First-principles data

compound  space group  system  experiment  method  remark  result
GaAlSb2  Cm  neutral Al-on-Ga antisite (site 1 of 3), 36-atom cell, from the pure elements  -  PET-MAD-S 1.6 (machine-learned potential)  -  formation energy -0.06 eV
monoclinic Pb₅S₂Se₃  C2/m  Bi-on-Pb substitution (next to 3 S and 3 Se), substitution level 1/15  -  PBEsol  doubtful: it includes the strain energy of another functional's geometry  substitution energy 0.80 eV
AlVO4  I-4m2  -  -  PBE  -  lattice constant a 3.697 Å; lattice constant c 9.151 Å; density 3.767 g/cm³; mean distance to the nearest neighbour 1.882 Å; shortest distance between two atoms 1.879 Å
orthorhombic In₂Al₃P₅  Imm2  (100)-oriented surface, 8.0 Å slab  -  r2SCAN  -  theoretical smallest direct gap 1.911 eV
WGeSi  I4mm  (100) surface, 8.1 Å film  -  PBEsol  -  work function 4.91 eV
orthorhombic ZnBi  Pbca  -  ZnBi (P63mc): volume 33.44 Å³/atom (diffraction)  LDA  -  volume 25.5 Å³/atom
monoclinic TaMoSe₄  Cm  2D sheet, 2-layer  -  MS2  -  theoretical band gap 0.00 eV
MnP-type PdSi  Pnma  (100)-oriented surface, 5.6 Å slab  -  PBE  -  mean distance to the nearest neighbour 2.419 Å; distance between the film's outermost nuclei 4.504 Å; shortest distance between two atoms 2.417 Å
trigonal Cd₄Mg₂S₃Se₃  P3̄m1  neutral Se vacancy (site 2 of 2), 36-atom supercell  -  MS2  doubtful: the average over energy may be far from the value at the Fermi level itself, and can even change the other way  density of states within about 0.4 eV of the Fermi level 0.073 states/eV per atom
triclinic NbW₃S₂Se₆  P1  neutral O in an interstitial position, 24-atom supercell  -  PBE+D3(BJ)  doubtful  density of states within about 0.4 eV of the Fermi level 0.296 states/eV per atom
Li2TaNbO6  R-3  (11-20) surface, 5.2 Å film  -  MACE-MPA-0+D3(BJ) (machine-learned potential)  -  surface energy 1.04 J/m2
rhombohedral CdS  R3m  Au-on-Cd substitution, -0.75% (111) epitaxial strain, dopant fraction 1/16  -  PBEsol  -  substitution energy 2.34 eV